Computed values

[PBE] tetragonal Ca2Cu6P5 (I4/mmm, no. 139), -1% biaxial strain in the (001) plane: lattice constant a = 3.973 angstrom, lattice constant c = 24.86 angstrom, ρ = 5.215 g/cm^3, mean nearest-neighbour distance = 2.441 angstrom, d_min(Ca–first shell) = 3.008 angstrom, longest Ca bond length in the first coordination shell = 3.195 angstrom [experiment: unstrained Ca2Cu6P5 (tetragonal, single and double Cu-P layers, I4/mmm): a = 4.017, c = 24.663 Å (300 K, powder XRD)]
[optB88-vdW] monoclinic CaHfTa2O8 (P2, no. 3) (remark: doubtful): hole eff. mass (directional harmonic avg.) = 2.574 m_e
[rVV10] orthorhombic tin(II) oxide (SnO) (Pmn2_1, no. 31), -2.4% biaxial strain in the (010) plane: lattice constant a = 3.328 angstrom, cell length b = 5.958 angstrom, lattice constant c = 3.832 angstrom, ρ = 5.888 g/cm^3, mean nearest-neighbour distance = 2.176 angstrom, d_min(O–first shell) = 2.176 angstrom [experiment: unstrained SnO (P4/nmm): density 6.53 g/cm³ (specific gravity)]
[r2SCAN] rhombohedral ordered Cd0.4Zn0.6S0.6Se0.4 (R3m, no. 160), -1.5% uniaxial strain along [0001]: mean ε_trans = 0.460 %
[LDA] hexagonal Nb2CrCo3 (P6_3/mmc, no. 194): D(E) averaged from about 0.4 eV below to about 0.4 eV above EF = 1.233 states/eV per atom
[PBE] 4H-SrMnO3 (P63/mmc), -4.5% biaxial strain in the (0001) plane, other dimensions held (remark: not the ground state; doubtful): strain energy = 52.96 meV/atom
[HSE06@PBE] rhombohedral Y2ZnP2Br2 (R3m, no. 160): calculated band gap Eg = 0.9 eV
[PBE] TiO2 (P42/nmc), on the lattice of ZrO2: average electron effective mass = 0.73 m_e [experiment: unstrained TiO2 (anatase, I41/amd): electron mass 1 m_e (single crystal)]
[PBEsol] orthorhombic anhydrous calcium sulfate (CaSO4) (Cmcm, no. 63): calculated band gap Eg = 5.6 eV
[PBEsol] orthorhombic ordered Sn0.25Ge0.25Si0.5O2 (Cmm2, no. 35), -1% biaxial strain in the (001) plane: calculated band gap Eg = 2.5 eV
[PBEsol] monoclinic IrNi3Si4 (Pm, no. 6), +0.75% biaxial strain in the (010) plane: V/N = 13 Å³ per atom
[SCAN] hexagonal TaCr5N6 (P-6m2, no. 187), at 3 GPa: D(E) averaged from about 0.4 eV below to about 0.4 eV above EF = 0.658 states/eV per atom
[vdW-DF-C09] hexagonal LaPd5 (P6/mmm, no. 191): V/N = 18 Å³ per atom [experiment: volume 17.97 Å³/atom (diffraction)]
[MS2] ZrTaGe2 (Pmm2) (remark: doubtful: it includes the strain energy of another functional's geometry): ΔHf = -0.4 eV per atom
[PBE] cubic ordered Mg0.5Zn0.5Al2O4 (F-43m, no. 216): bulk modulus K = 185 GPa
[LDA (VWN)] TaWSe2Te2 (P-6m2): D(E) averaged from about 0.2 eV below to about 0.2 eV above EF = 0.560 states/eV per atom
[PBE] InGaO2, sheet (remark: doubtful): CBM depth below vacuum = 5.6 eV
[RPBE] As2SeS2, 2D slab, +2% biaxial strain in its plane: CBM depth below vacuum = 3.7 eV
[PET-MAD-S 1.6 (machine-learned potential)] monoclinic Ta4VCN4 (Cm, no. 8), +3% uniaxial strain along [001]: strain energy = 14.03 meV/atom, uniaxial tensile stress (negative in compression) = 13.64 GPa
[PBE] tetragonal Cd2ZnTe3 (I-4m2, no. 119): calculated band gap Eg = 0.9 eV
[LDA+U] rutile MnF2 (P42/mnm), +3.6% biaxial strain in the (001) plane (remark: not the ground state): minimum optical phonon frequency ω_min at the Γ point (imaginary modes negative) = 76.62 1/cm
[TPSS] cubic double perovskite MgSr2TeO6: average electron effective mass = 0.36 m_e
[PET-OMat-S (machine-learned potential)] Ti3Mo3Al2C4 (P3m1), at 7.5 GPa: V/N = 12 Å³ per atom
[r2SCAN] IrRh2Sn (I4/mmm), +2.4% uniaxial strain along [001]: mean ε_trans = -0.783 %
[PET-OMAD-S (machine-learned potential)] HfTi2TaN4 (P3m1): GH = 145.7 GPa, VRH Young's modulus = 369.0 GPa, elastic modulus C11 = 486.2 GPa, elastic modulus C12 = 163.2 GPa, elastic modulus C13 = 141.6 GPa, elastic modulus C33 = 503.5 GPa
[MACE-MPA-0 (machine-learned potential)] rhombohedral In5Al2Sb7 (R3m, no. 160): ΔHf = -0.1 eV per atom
[r2SCAN] L12 TaIr3, +2.25% biaxial strain in the (001) plane (remark: without LO-TO splitting): highest Γ-point phonon frequency = 171 1/cm
[r2SCAN] orthorhombic ordered Zr0.5Ti0.5Si (Pmn2_1, no. 31), -1.5% uniaxial strain along [010]: strain energy = 2.223 meV/atom, uniaxial tensile stress (negative in compression) = -2.839 GPa
[PW91] hexagonal VRuSi (P-62m, no. 189): net magnetic moment μ = 0.2 μ_B/atom
[PBE] orthorhombic MnZnO2 (Pmc2_1, no. 26), -3% biaxial strain in the (001) plane: lattice constant a = 3.236 angstrom, cell length b = 5.615 angstrom, lattice constant c = 5.567 angstrom, ρ = 5.000 g/cm^3, mean nearest-neighbour distance = 2.006 angstrom, d_min(O–first shell) = 1.993 angstrom
[PBE] PbSiCSn (Pmm2), on the lattice of GeSiCSn: D(E) averaged from about 0.2 eV below to about 0.2 eV above EF = 0.271 states/eV per atom
[SevenNet-l3i5 (machine-learned potential)] cubic Cs2AgYCl6 (Fm-3m, no. 225): longitudinal sound speed in the polycrystalline material = 3.006 km s⁻¹, isotropic aggregate VS = 1.399 km s⁻¹, Debye temperature ΘD from the average sound velocity = 147.7 K